We ran GGA-PBEsol on KScZr2O6 (space group I-42m) and found that its cell volume per atom is 12.6 A^3/atom.
Measurements on SiO2 (P6222) find a = 4.999, c = 5.457 Å (high quartz) and a density of 2.53 g/cm³ (β-quartz, high-temperature phase). When SiO2 (space group P6222) is calculated with GGA-PBE, the lattice constant a is 5.131 Å, the unit-cell parameter c is 5.613 Å, the D_calc is 2.339 g cm⁻³, the nearest-neighbor distance averaged over all atoms is 1.632 Å, the shortest O–X distance (X in the first shell) is 1.632 Å and the maximum distance from O to its first-shell neighbors is 1.632 Å.
In experiments on MnPt3 (Pm-3m) at ambient pressure, the volume is 14.80 Å³/atom (diffraction). We ran r2SCAN meta-GGA on L12 MnPt3 (space group Pm-3m) (at a pressure of 6 GPa) and found that its cell volume per atom is 14.6 A^3/atom.
We ran GGA-PBE on GaAl2Sb3 (space group Imm2) (+2% [010] uniaxial strain, lateral dimensions fixed) and found that its conduction-band effective mass is 0.04 m₀.
When Zn5S3Se2 (space group R3m) is calculated with Stillinger-Weber (force field), the cell volume per atom is 21.0 A^3/atom.
Measurements on SnS (Pnma) find a formation enthalpy of -100 kJ/mol (298 K). We ran DFT-LDA on rock-salt SnS (space group Fm-3m) and found that its heat of formation is -0.53 eV atom⁻¹.
When Si5Ge3 (space group P-43m) (-3% equibiaxial strain in (110), other strain components zero) is calculated with B3LYP, the calculated Eg (direct) is 1.303 eV.
When Zn2Hg2S3Se (space group Pmm2) ([100] axis strained uniaxially by -1.6%) is calculated with r2SCAN meta-GGA, the calculated Eg (direct) is 0.690 eV.
As measured, unstrained CsSnBr2I (alloy, Pm-3m) has a band gap of 1.65 eV (optical absorption onset). When CsSnBr2I (space group Pm) (in the unit cell of CsGeBr2I) is calculated with r2SCAN meta-GGA, the calculated E_gap is 0.00 eV.
We ran rVV10 on In4P3N (space group P-43m) (remark: doubtful) and found that its density of electronic states g(E) within roughly 0.2 eV on either side of the Fermi level is 0.041 states/eV per atom.
Measurements on unstrained SrTiO3 (Pm-3m) find a band gap of 3.2 eV (298 K). When tausonite (SrTiO3) (-1.5% (111) biaxial strain) is calculated with r2SCAN meta-GGA, the calculated E_gap is 2.26 eV.
When unstrained BiSb3Te6 (alloy, R-3m) is measured, the band gap is 0.17 eV (FTIR absorption edge). When BiSb3Te6 (space group Cm) (-2.4% (100) biaxial strain) is calculated with PBE+D3(BJ), the calculated E_gap is 0.00 eV.